DFT results

We ran MACE-MPA-0 (machine-learned potential) on the Cu(Pd) defect in intermetallic Nb6VPd (I4/mmm, No. 139) (1 out of 4) and found that its substitution energy is 0.97 eV.
When ZrCrGe (zirconium chromium germanide) (P-62m, No. 189) is calculated with HSE06 hybrid DFT, the density of electronic states g(E) within roughly 0.2 eV on either side of the Fermi level is 0.336 states/eV per atom, the degree of spin polarisation around E_F is -29.46 % and the maximum local spin moment is 2.932 μB.
When the (100) face of BaRuIrGe2 (barium ruthenium iridium germanide) (I-4m2, No. 119) (4.3 Å slab) is calculated with vdW-DF2 (remark: doubtful), the density of electronic states g(E) within roughly 0.2 eV on either side of the Fermi level is 0.854 states/eV per atom.
When a substitutional vanadium impurity at the nickel site in 2H-BaNiO3 (P6_3/mmc, No. 194) (1 out of 6) is calculated with mTASK, the net magnetic moment of the simulation cell (spin only) is 1 μB and the maximum local spin moment is 0.417 μB.
We ran HSE12 on the Pd(Pt) defect in intermetallic Hf6PtBi (Pm-3, No. 200) (1 out of 4) and found that its density of electronic states g(E) within roughly 0.4 eV on either side of the Fermi level is 0.513 states/eV per atom.
When intermetallic CoPtNi6 (P4/mmm, No. 123) is calculated with DFT (PBEsol), the density of electronic states g(E) within roughly 0.4 eV on either side of the Fermi level is 1.403 states/eV per atom, the degree of spin polarisation around E_F is -59.48 % and the maximum local spin moment is 1.821 μB.
We ran WC on CdHg3Te4 (cadmium mercury telluride) (Amm2, No. 38) and found that its theoretical energy gap is 0.00 eV.
When a sheet of YHBrI (P6_3mc, No. 186) (3-layer slab) is calculated with HSE06+D3 (remark: doubtful), the valence band maximum below the vacuum level is 6.29 eV.
We ran optB88-vdW on the (11-20) face of NaBC (P6_3/mmc, No. 194) (4.2 Å slab) and found that its electron affinity is 2.42 eV.
We ran DFT (PBEsol) on YSc2In3Te6 (yttrium scandium indium telluride) (C2/m, No. 12) and found that its formation enthalpy is -0.87 eV per atom.
We ran DFT (PBEsol) on RbLiBr2 (rubidium lithium bromide) (Immm, No. 71) and found that its shear modulus (VRH average) is 5.24 GPa, its isotropic Young's modulus in the Voigt–Reuss–Hill (VRH) scheme is 14.23 GPa, its isotropic Poisson ratio (VRH) is 0.359 and its longitudinal sound speed in the polycrystalline material is 2.638 km/s.
We ran DFT (PBEsol) on cubic spinel MgV2O4 (remark: not the ground state) and found that its density of electronic states g(E) within roughly 0.4 eV on either side of the Fermi level is 0.647 states/eV per atom, its degree of spin polarisation around E_F is 73.28 % and its maximum local spin moment is 1.706 μB. Measurements on it find an ordered moment of 0.47 μB (for V, the component along c, at a low temperature, by neutron diffraction, on a single crystal).
We ran DFT-LDA on the (110) surface of CaMgLa2 (P4mm) (7.8 Å film) (remark: doubtful: it includes the strain energy of another functional's geometry) and found that its surface energy per unit area is 0.74 J/m2.
When the (10-10) face of Ti3Cu4Si2 (titanium copper silicide) (P-62m, No. 189) (5.2 Å slab) is calculated with HISS, the work function Φ is 3.59 eV.
When W substituting for Mo in VMoO5 (P4/n) (1 in 4) is calculated with r2SCAN meta-GGA (remark: doubtful), the net magnetic moment of the simulation cell (spin only) is 4 μB.
We ran mTASK on the Al(Co) defect in intermetallic Ir7Co (Fm-3m, No. 225) (1 out of 4) and found that its density of electronic states g(E) within roughly 0.4 eV on either side of the Fermi level is 0.720 states/eV per atom, its degree of spin polarisation around E_F is -8.62 %, its net magnetic moment of the simulation cell (spin only) is 10.32 μB and its maximum local spin moment is 2.379 μB.